DFT results

ScIn3N4 [P3m1, no. 156] by r²SCAN -> heat of formation -0.55 eV per atom
CoMo2S4 [C2/m, no. 12], biaxial ε∥ = +2%, (010) plane by GGA-PBE -> cell length a 12.63 Å, unit-cell parameter b 3.165 Å, unit-cell parameter c 6.038 Å, density 5.740 g/cm3, mean nearest-neighbour (NN) spacing 2.356 Å, distance from cobalt to the closest atom in its first coordination shell 2.346 Å; vs measured: CoMo2S4 (C2/m): a = 13.091, b = 3.277, c = 5.897 Å (diffraction, on the paper's own axes)
Sn4LiNaAs4 [P2/m, no. 10], biaxial ε∥ = +0.8%, (001) plane by SCAN -> density of states within about 0.2 eV of the Fermi energy 0.294 states/eV per atom
ZnCd3Te4 [Cm, no. 8], biaxial ε∥ = +1.5%, (001) plane by r²SCAN -> cell length a 17.15 Å, unit-cell parameter b 4.616 Å, unit-cell parameter c 7.823 Å, density 5.575 g/cm3, mean nearest-neighbour (NN) spacing 2.758 Å, distance from cadmium to the closest atom in its first coordination shell 2.808 Å
cubic perovskite SrNbO3 [Pm-3m], +2.4% uniaxial strain along [111] by PET-OMAD-S (machine-learned potential) -> atomic volume 13.1 Å3/atom; vs measured: unstrained SrNbO3 (Pnma): volume = 13.07 Å³/atom (diffraction)
Hf4Sr2PbBaO12 [I4/mmm, no. 139], (001) in-plane biaxial strain of +1%, no out-of-plane cell relaxation by GGA-PBE (remark: doubtful) -> harmonic average of the effective mass of holes over crystal directions 1.449 m_e
Mg3Y [Fm-3m, no. 225], under an applied pressure of 3 GPa by optB88-vdW -> density of states within about 0.2 eV of the Fermi energy 0.449 states/eV per atom, average Fermi velocity 6.368 10⁵ m/s
GeSi7 [Pmm2, no. 25] by HSE06@PBE -> computed electronic band gap 1.07 eV
SnCdO2 [P4mm, no. 99] by rev-vdW-DF2 -> atomic volume 17.4 Å3/atom
CsFe2SiAs [I4mm], spins alternating (100) planes by SCAN -> density of states within about 0.4 eV of the Fermi energy 0.446 states/eV per atom, largest on-site spin moment 2.298 Bohr magnetons
PbGe [F-43m] by AM05 -> density of states within about 0.2 eV of the Fermi energy 0.167 states/eV per atom, average Fermi velocity 7.990 10⁵ m/s
Zr2Si3C3Sn2 [P3m1, no. 156] by PW91 (remark: doubtful: it includes the strain energy of another functional's geometry) -> heat of formation 0.28 eV per atom
alpha-molybdenum monoboride, (100) in-plane biaxial strain of +3%, no out-of-plane cell relaxation by r²SCAN -> mean nearest-neighbour (NN) spacing 2.124 Å, distance from boron to the closest atom in its first coordination shell 1.875 Å, maximum distance from B to its first-shell neighbors 1.915 Å
Pb2HfSnO6 [I4mm] by r²SCAN -> heat of formation -2.24 eV per atom
RuCoSi4 [R-3m] by GGA-PBE (remark: doubtful: it includes the strain energy of another functional's geometry) -> heat of formation -0.35 eV per atom
TiZrHf2Ba4O12 [I4mm, no. 107], -1.5% [100] uniaxial strain, lateral dimensions fixed by GGA-PBE (remark: doubtful) -> harmonic average of the effective mass of holes over crystal directions 1.236 m_e
ThTi2O6 (thorium titanate) [C2/c, no. 15] by r2SCAN+rVV10 -> computed minimum direct band gap 3.820 eV
ZnCoBa2S4 [P4/mmm, no. 123] by r²SCAN -> density of states within about 0.2 eV of the Fermi energy 0.314 states/eV per atom, spin polarisation near the Fermi level -66.90 %
SnSe2, sheet, +1.2% uniaxial strain in its plane, at right angles to a shortest lattice vector by WC -> VBM depth below vacuum 5.98 eV
CrSBr (chromium sulfide bromide), atomically thin sheet, in-plane uniaxial ε = -2.4%, ⊥ shortest lattice translation by PBEsol+U -> computed electronic band gap 0.51 eV
WZrS2Te2 [P-6m2], +0.5% biaxial strain in the (0001) plane by rVV10 -> cell length a 3.614 Å, unit-cell parameter c 13.08 Å, density 6.672 g/cm3, mean nearest-neighbour (NN) spacing 2.694 Å, distance from sulfur to the closest atom in its first coordination shell 2.615 Å, maximum distance from S to its first-shell neighbors 2.615 Å
TiS (titanium monosulfide) [F-43m, no. 216] by GGA-PBE -> magnetic moment 0.38 Bohr magnetons per atom
MgSnO2 [P4mm, no. 99], under an applied pressure of 4 GPa by r2SCAN+D3(BJ) -> computed minimum direct band gap 2.356 eV
PtRuGeSi [P4mm, no. 99] by GGA-PBE -> atomic volume 14.6 Å3/atom
VMoN2 [P-3m1], -2.4% biaxial strain in the (0001) plane by MACE-MPA-0 (machine-learned potential) -> atomic volume 9.2 Å3/atom
Hf2SSe2Te [P3m1, no. 156], biaxial ε∥ = +1.2%, (0001) plane by GGA-PBEsol -> computed electronic band gap 0.00 eV
TiO2 [Pnma] by GGA-PBEsol -> atomic volume 16.5 Å3/atom; vs measured: TiO2 (P42/mnm): volume = 10.39 Å³/atom (300 K, diffraction)
Pt3SnS8, atomically thin sheet by GGA-PBEsol -> electron affinity (EA) 4.84 eV
Ge4SSe7 [C2, no. 5] by PBE+D3(BJ) -> harmonic average of the effective mass of holes over crystal directions 0.499 m_e
Ti3HfN4 [Pm-3m, no. 221] by GGA-PBE -> atomic volume 10.3 Å3/atom
AlGa3PAs3 [Cm, no. 8], biaxial ε∥ = +0.8%, (010) plane by GLLB-SC -> electron effective mass m* 0.09 m_e
Al5AsSb4 [R3m] by GGA-PBEsol -> density 4.129 g/cm3, mean nearest-neighbour (NN) spacing 2.605 Å, cell length a 4.295 Å, unit-cell parameter c 52.63 Å, avg. NN distance at the Al site (4 neighbors) 2.632 Å